First-principles data

[PET-OMAD-S (machine-learned potential)] Pb3SSe2 (C2/c): volume per atom = 28 Å³ per atom
[PET-MAD-S 1.6 (machine-learned potential)] AgBi2F8 (C2/m), at 10 GPa: volume per atom = 12 Å³ per atom
[r²SCAN+D3(BJ)] SbSe2 (C2/m): volume per atom = 28 Å³ per atom
[DFT-PBEsol] Au6Sn5 (C2/m): volume per atom = 21 Å³ per atom
[DFT-PBEsol] ordered Ge0.75Si0.25 (Pmma): volume per atom = 22 Å³ per atom
[GFN1-xTB (tight binding)] InGa3N3As (R3m) (remark: doubtful: it relaxed to a cell whose proportions differ from the given one's by over 8%): volume per atom = 15 Å³ per atom
[DFT (LDA)] Ga5AlP4As2 (Cm): volume per atom = 21 Å³ per atom
[DFT (LDA)] zirconium disulfide (Pca21): volume per atom = 19 Å³ per atom
[DFT-r2SCAN] Ti3Mo2Al (P4/mmm), at 12 GPa: volume per atom = 15 Å³ per atom
[DFT-PBEsol] melilite-type Sr2MnGe2OS6, spins ferromagnetic: volume per atom = 23 Å³ per atom; vs experiment: Sr2MnGe2OS6 (P-421m): volume 23.42 Å³/atom (293 K, diffraction)
[PET-OMat-S (machine-learned potential)] Nb3Co3Cu4 (P3m1): volume per atom = 14 Å³ per atom
[r²SCAN+D3(BJ)] PtS2Cl6 (P-1), at 2 GPa: volume per atom = 23 Å³ per atom
[DFT-PBEsol] RhPt2AlGa (Cmmm): volume per atom = 14 Å³ per atom
[BEEF-vdW] Zr2Ru3CoSi2Ge (Amm2): volume per atom = 15 Å³ per atom
[PET-MAD-S 1.6 (machine-learned potential)] ZnSnBr6 (R-3): volume per atom = 28 Å³ per atom
[DFT-PBEsol] Pb2SiGe2 (R3m): volume per atom = 28 Å³ per atom